Calculated properties

formula & symmetry & system & functional & atomic volume [Å³ per atom] & measured \\
\hline
Au$_2$In & Fd$\bar{3}$m, #227 & - & MS-PBEl & 19.8 & - \\
CuAuS4Cl2 & C2 & - & DFT (LDA) & 21.0 & - \\
rock-salt SnTe & - & +2% strain applied along the [110] axis & DFT (LDA) & 30.8 & unstrained SnTe (Fm-3m): volume 31.11 Å³/atom (diffraction) \\
BaSrAg$_2$P$_2$ & P$\bar{3}$m1, #164 & (0001) biaxial strain, ε = -3.6% & DFT-HSE06 & 23.4 & - \\
In2Al2PSb3 & R3m & - & DFT-PBEsol & 29.4 & - \\
TaNb$_3$As$_2$P$_2$ & Cm, #8 & (001) biaxial strain, ε = -1.2% & DFT-PBEsol & 16.1 & - \\
NbTi2CN2 & Amm2 & - & DFT-r2SCAN & 10.5 & - \\
Mg$_3$ZnO$_4$ & C2/m, #12 & pressurized to 4.5 GPa & DFT-PBEsol & 9.2 & - \\
LaIrIn$_5$ & P4/mmm, #123 & - & SevenNet-l3i5 (machine-learned potential) & 24.7 & - \\
CeIrPt & Imma, #74 & - & SevenNet-l3i5 (machine-learned potential) & 18.8 & - \\
Hf2ZnN & P63/mmc & at 6 GPa & DFT-PBEsol & 14.7 & - \\
SnS$_2$ & Pbca, #61 & - & DFT-PBEsol & 21.2 & - \\